Calculated properties

LAK run on CoFeMn (I4mm), uniaxial strain ∥ [100]: +2% finished: theoretical band gap = 0.0 eV
rVV10 run on Ga₂Ge₂O₅ (P-3m1) (remark: without LO-TO splitting) finished: highest zone-center phonon = 472 cm⁻¹
EAM (force field) run on TiPtAl2 (Fm-3m), +0.5% uniaxial strain along [110] finished: energy relative to the unstrained cell = -5.479 meV/atom, uniaxial stress, positive in tension = -6.713 GPa
DFT-PBEsol run on Sr2CrCoO6 (P4/mmm) finished: density of states within about 0.2 eV of the Fermi level = 0.592 states/eV per atom, spin polarisation near the Fermi level = 15.77 %, largest spin moment on one atom = 1.874 μB
MACE-MPA-0 (machine-learned potential) run on Si₄Ta₃Zr (Cmc2₁) finished: volume = 16 Å³ per atom
hybrid DFT (HSE06) run on AlB₂Sb₃ (P-6m2) finished: theoretical band gap = 0.0 eV
DFT-PBE run on Mg3SnSi2N6 (P31m) finished: volume = 12 Å³ per atom
GW (G0W0@LDA) run on argutite (germanium dioxide) finished: theoretical smallest direct gap = 3.665 eV; vs experiment: band gap = 4.6 eV (rutile, single crystal, spectroscopic ellipsometry)
PBE+D3(BJ) run on GaInSSe (P-3m1), +3.6% (0001) biaxial strain, out-of-plane dimension fixed finished: energy relative to the unstrained cell = 18.45 meV/atom, mean in-plane stress, positive in tension = 3.094 GPa
DFT-PBE run on As₄BIn₃ (Pm), uniaxial strain ∥ [010]: +3% finished: energy relative to the unstrained cell = 4.536 meV/atom, uniaxial stress, positive in tension = 1.926 GPa
DFT (LDA) run on KLiNb₂Se₄ (P-3m1) finished: electron effective mass = 0.79 electron masses
DFT (r2SCAN) run on CoPd (Pm-3m) finished: density of states within about 0.2 eV of the Fermi level = 0.738 states/eV per atom, mean Fermi velocity = 3.999 10⁵ m/s, spin polarisation near the Fermi level = -76.73 %, largest spin moment on one atom = 2.183 μB; vs experiment: CoPd (phase not stated): ordered moment = 2 μB (for Co, neutron diffraction)
MACE-MPA-0 (machine-learned potential) run on AlGaO₃ (Pm-3m) finished: volume = 10 Å³ per atom
DFT-PBEsol run on FeHfSe (F-43m), uniaxial [111] strain of +2.4%, laterally clamped finished: mean distance to the nearest neighbour = 2.492 Å, shortest distance from Se to its first shell of neighbours = 2.489 Å, longest distance from Se to its first shell of neighbours = 2.551 Å
DFT-PBE run on B20 manganese monosilicide finished: magnetic moment = 0.5 μB per atom; vs experiment: saturation moment per atom = 0.2 μB (B20, spontaneous moment per Mn; helimagnetic in zero field)
MACE-MPA-0 (machine-learned potential) run on Al₂CaHfO₆ (R32), at 9 GPa finished: volume = 10 Å³ per atom